{"compound": "hexagonal HfSiC₂", "space_group": "#186", "method": "DFT-PBE", "mean electron mass [m_e]": 0.33}
{"compound": "tetragonal vanadia", "space_group": "#139", "system": "using the Ta₂O₅ cell parameters", "method": "DFT-r2SCAN", "mean distance to the nearest neighbour [Å]": 1.905, "mean distance from the V site to its 5 nearest neighbours [Å]": 1.915}
{"compound": "cubic sodium hexafluoroscandate", "space_group": "#225", "method": "SevenNet-0 (machine-learned potential)", "energy of formation [eV/atom]": -3.15}
{"compound": "palmierite-type Ba3Nb2O8", "space_group": "R-3m", "method": "DFT-PBE", "computed smallest direct gap [eV]": 4.656}
{"compound": "Sc2V2GeSi", "space_group": "P4mm", "system": "+2% uniaxial strain along [100]", "method": "PET-OMat-S (machine-learned potential)", "energy relative to the unstrained cell [meV/atom]": -0.177, "uniaxial stress, positive in tension [GPa]": -0.106}
{"compound": "vacancy-ordered double perovskite caesium hafnium chloride", "method": "MACE-MPA-0 (machine-learned potential)", "volume [Å³/atom]": 34.9}
{"compound": "trigonal InGa₂PAs₂", "space_group": "#156", "system": "[112̄0] axis strained uniaxially by +2%", "method": "DFT-PBE", "mean transverse strain [%]": -0.482}
{"compound": "Pb5SSeTe3", "space_group": "I4mm", "method": "DFT-PBEsol", "computed smallest direct gap [eV]": 0.482}
{"compound": "trigonal TaNb₂CN₂", "space_group": "#156", "method": "r2SCAN+rVV10", "computed band gap [eV]": 0.00}
{"compound": "trigonal Cs₂In₂Cr₂O₇", "space_group": "#162", "method": "PBE+U", "net moment [μB/atom]": 0.46}
{"compound": "orthorhombic PbZnSSe", "space_group": "#25", "method": "WC", "computed band gap [eV]": 0.00}
{"compound": "triclinic Sn₃Ge₃Si₆N₁₆", "space_group": "#1", "method": "DFT (LDA)", "computed smallest direct gap [eV]": 2.661}
{"compound": "rhombohedral indium sulphide", "space_group": "#148", "method": "DFT-PBE", "density [g/cm³]": 4.529, "mean distance to the nearest neighbour [Å]": 2.618, "lattice constant a [Å]": 6.625, "lattice constant c [Å]": 18.86, "mean distance from the In site to its 6 nearest neighbours [Å]": 2.663, "lab value": "In2S3 (β, I41/amd): density 4.63 g/cm³ (300 K)"}
{"compound": "monoclinic yttrium orthotantalate", "space_group": "#4", "system": "sheared by +2.25% between the [001] and [010] axes", "method": "DFT-PBEsol", "hole mass (harmonic mean over directions) [m_e]": 1.907, "energy relative to the unstrained cell [meV/atom]": 1.491, "shear stress [GPa]": 1.805}
{"compound": "Al3PAs2", "space_group": "I-4m2", "system": "+2.25% uniaxial strain along [100]", "method": "DFT (LDA)", "static permittivity": 11.3}
{"compound": "pyrochlore-type indium pyrosilicate", "system": "under 6 GPa pressure", "method": "CHGNet 0.3.0 (machine-learned potential)", "volume [Å³/atom]": 9.6, "lab value": "In2Si2O7 (C2/m) at ambient pressure: volume 11.89 Å³/atom (300 K, diffraction)"}
{"compound": "Ta2NbN3", "space_group": "P-62m", "system": "at 2 GPa", "method": "DFT-r2SCAN", "density of states at the Fermi level [states/eV per atom]": 0.102}
{"compound": "tetragonal Ba₂TiSnO₆", "space_group": "#123", "system": "[001] axis strained uniaxially by +1%", "method": "DFT-r2SCAN", "lattice constant a [Å]": 5.730, "lattice constant c [Å]": 4.120, "density [g/cm³]": 6.596, "mean distance to the nearest neighbour [Å]": 2.178, "shortest distance from O to its first shell of neighbours [Å]": 1.975, "longest distance from O to its first shell of neighbours [Å]": 2.077}
{"compound": "tetragonal lanthanum orthotantalate", "space_group": "#115", "method": "DFT-PBEsol", "computed smallest direct gap [eV]": 2.433}
{"compound": "orthorhombic In₃Al₂As₅", "space_group": "#44", "method": "DFT (LDA)", "remark": "doubtful: it includes the strain energy of another functional's geometry", "energy of formation [eV/atom]": -0.30}
{"compound": "trigonal GeSSe", "space_group": "#156", "method": "DFT (LDA)", "lowest optical phonon at the zone centre (negative if imaginary) [cm⁻¹]": 147.2}
{"compound": "hexagonal CaFe₂Ga₆Al₃", "space_group": "#191", "method": "DFT-PBE", "lattice constant a [Å]": 8.100, "lattice constant c [Å]": 3.575}
{"compound": "monoclinic Mo₃CrCN₃", "space_group": "#6", "system": "under 6 GPa pressure", "method": "DFT-PBE", "density of states within about 0.2 eV of the Fermi level [states/eV per atom]": 0.542}
{"compound": "YAl2", "space_group": "Fd-3m", "method": "DFT (LDA)", "density of states within about 0.2 eV of the Fermi level [states/eV per atom]": 0.591, "shear modulus (Hill average) [GPa]": 67.59, "Young's modulus (Hill average) [GPa]": 161.3, "elastic constant C11 [GPa]": 191.2, "elastic constant C12 [GPa]": 35.86, "elastic constant C44 [GPa]": 61.58, "lab value": "C11 171 GPa"}